First-principles data

When Au1 In1 O2 in P6$_{3}$/mmc is calculated with r2SCAN, the computed smallest direct gap is 1.381 eV.
When D019 WIr$_{3}$ in P6$_{3}$/mmc is calculated with PBEsol, the density of states within about 0.4 eV of the Fermi level is 0.550 states/eV per atom.
We ran optB88-vdW on K1 Rb1 Se4 Sr1 Zn2 in Cm (remark: doubtful: it includes the strain energy of another functional's geometry) and found that its formation energy is -1.24 eV per atom.
When TiRhAs in F-43m is calculated with AM05, the hole mass (harmonic mean over directions) is 0.583 m_e.
We ran LAK on Mo1 Rh1 in P4/mmm and found that its volume is 15.1 Å³ per atom.
When Al2 As1 Ga1 P2 in P3m1 is calculated with LDA, the formation energy is -0.49 eV per atom.
When Cu3 La2 Si1 in Pmm2 is calculated with HSE06, the volume is 21.7 Å³ per atom.
When Pd1 Sn2 Ti6 in P-62m is calculated with PBEsol, the lowest optical phonon at the zone centre (negative if imaginary) is 101.2 cm⁻¹.
We ran r2SCAN on Al2 Ga3 P4 Sb1 in R3m and found that its lattice constant a is 3.957 Å, its lattice constant c is 48.54 Å, its density is 3.850 g/cm³ and its mean distance to the nearest neighbour is 2.387 Å.
We ran r2SCAN on BaPbBO3Br in P3 (+2.4% biaxial strain in the (0001) plane) and found that its static dielectric constant is 9.2.
We ran r2SCAN on Fe2 W1 Zr1 in P4/mmm and found that its formation energy is 0.14 eV per atom.
Measurements on unstrained In2 O3 (cubic bixbyite, Ia-3) find a highest zone-centre phonon of 636.2 cm⁻¹ (single crystal, 10 K, Raman spectroscopy). We ran PET-OMat-S (machine-learned potential) on In2 O3 in Pbcn (+1.5% isotropic strain within the (010) plane) (remark: without LO-TO splitting) and found that its highest zone-center phonon frequency is 560 cm⁻¹.
When Ge1 Li1 Rh1 Ti1 in F-43m is calculated with HSE06, the computed band gap is 1.91 eV.
We ran HISS on Hf3 N1 in R-3c and found that its computed band gap is 0.00 eV.
Experiment gives ZnSe0.5Te0.5 (alloy, F-43m) at ambient pressure a band gap of 2.3 eV. We ran HSE06 on Se1 Te1 Zn2 in P3m1 (at p = 0.5 GPa) and found that its computed smallest direct gap is 1.477 eV.
When Na2 Pt1 Se2 in Cmc2$_{1}$ (+2.4% strain along [010], no Poisson relaxation) is calculated with HSE06 (remark: without LO-TO splitting), the highest zone-center phonon frequency is 227 cm⁻¹.